How well do first-principles methods describe YCuAs2 (P4/nmm)?

Lattice constant a: calculated: r²SCAN 3.887 Å; PBE 3.916 Å; PBEsol 3.867 Å | measured: 3.888 Å (293 K, diffraction)